Computed values

| formula | space group | case | functional | remark | result | expt. |
|---|---|---|---|---|---|---|
| La2Cu2O5 | Pbam, no. 55 | - | r2SCAN | - | energy of formation -2.4 eV/atom | - |
| Na2CoO3 | Cmc21, no. 36 | - | r²SCAN+U+rVV10 | - | density 3.06 g/cm³ | - |
| LiCuCo4O8 | F-43m, no. 216 | - | r2SCAN | - | density 5.68 g/cm³; cohesive energy 4.73 eV/atom; states at Fermi level 0.515 per eV per atom | - |
| W3MnB4 | Pmm2, no. 25 | ISPIN = 1 | r2SCAN | - | volume 10 Å³/atom | - |
| Na2YScO4 | I-4m2, no. 119 | - | r2SCAN | - | density 4.09 g/cm³; energy above competing phases 55 meV/atom; cohesive energy 5.74 eV/atom | - |
| VReRuP | I-4, no. 82 | - | r2SCAN | the magnetic order is undecided | net moment 0.0 μB/atom | - |
| DyVO4 | I41/amd | - | G₀W₀@r²SCAN | 4f levels left out | least direct gap by G0W0 from r2SCAN 5.20 eV; excess of the least direct gap over the band gap by G0W0 from r2SCAN 0.00 eV | optical gap 3.72 eV (roughly, at an unstated temperature, by diffuse reflectance, on a polycrystal) |
| Pa3VSb5 | P63/mcm, no. 193 | - | r²SCAN+rVV10 | - | volume 25 Å³/atom | - |
| CsAuS3 | P21/m, no. 11 | - | HSE06 | - | calculated least direct gap 2.60 eV | - |
| Ti3C2 | P-3m1, no. 164 | - | r2SCAN | - | energy of formation -0.8 eV/atom | - |
| K2CrSe2 | Immm, no. 71 | - | r2SCAN | - | density 3.39 g/cm³; energy above competing phases 8 meV/atom; cohesive energy 3.16 eV/atom | - |
| Na4MoFe2As4 | I-42m, no. 121 | - | r²SCAN+rVV10 | - | largest atomic moment 2.81 μB; magnetisation 0.00 T; lead of parallel spins over the best other order -80.2 meV per magnetic atom | - |
| TaBO4 (tantalum borate) | I41/amd, no. 141 | - | HSE06 | - | energy of formation -2.8 eV/atom | - |
| CaLaIr7 | R-3m | - | PBE | - | volume 18 Å³/atom | - |
| Zr5Sn2Sb2 | Cmcm | - | r2SCAN | - | net moment 0.0 μB/atom | - |
| HfZrNi | Pnma, no. 62 | - | r2SCAN | - | density 9.73 g/cm³; energy above competing phases 34 meV/atom; cohesive energy 5.87 eV/atom; states at Fermi level 0.70 per eV per atom | - |
| YAuTl | P-62m, no. 189 | - | r2SCAN | - | energy of formation -0.7 eV/atom | - |
| ordered Rb0.2Li0.8Br | Cc, no. 9 | - | r²SCAN+rVV10 | - | net moment 0.0 μB/atom | - |
| TiCoH4 | P4/nmm, no. 129 | - | r2SCAN | - | net moment 0.0 μB/atom | - |
| Sr2VO4 | I4/mmm | - | r²SCAN+U | - | density 5.21 g/cm³; energy above competing phases -12 meV/atom | - |
| K2OsI6 | I4/mmm, no. 139 | - | r²SCAN+rVV10 | - | density 5.07 g/cm³; cohesive energy 2.82 eV/atom | - |
| EuNbO2N | Pmc21, no. 26 | - | r2SCAN | - | bulk modulus 156 GPa | - |
| Ti2F5 | C2/c, no. 15 | - | r²SCAN+U | - | largest atomic moment 1.36 μB; magnetisation 0.37 T; lead of parallel spins over the best other order 4.8 meV per magnetic atom | - |
| MgMn4O8 | Cm, no. 8 | - | r²SCAN+U | - | net moment 1.1 μB/atom | - |
| graftonite iron(II) phosphate | P21/c, no. 14 | - | r²SCAN+U | - | volume 12 Å³/atom | volume 11.57 Å³/atom (diffraction) |
| Ni3Fe2GeO8 | R3m, no. 160 | - | r²SCAN+U | - | density 5.67 g/cm³ | - |
| Pd2OCl2 (palladium(II) oxychloride) | I41/amd, no. 141 | - | HSE06 | - | net moment 0.0 μB/atom | - |
| Mn3OsO6 | P1, no. 1 | - | r²SCAN+U | - | density 6.78 g/cm³; energy above competing phases 17 meV/atom | - |
| Y3MgH4 | P-43m | - | r2SCAN | - | density 3.52 g/cm³; energy above competing phases 232 meV/atom; cohesive energy 3.32 eV/atom; states at Fermi level 0.38 per eV per atom | - |
| Ba2LaTaO6 | Fm-3m, no. 225 | - | r2SCAN | - | energy of formation -3.4 eV/atom | - |
| Eu2MoO6 | I-42m | - | r2SCAN | the magnetic order is undecided | net moment 1.3 μB/atom | - |
| LiBa4W2N7 | P2/c, no. 13 | - | r²SCAN+rVV10 | - | shear modulus 35 GPa; Young's modulus 91 GPa | - |